First-principles data

fcc titanium, (001) slab, 10.3 Å thick film by DFT (PBE) -> calculated bandgap energy 0.0 eV; vs observed: bulk Ti (P63/mmc): band gap = 0 eV (a metal, no gap)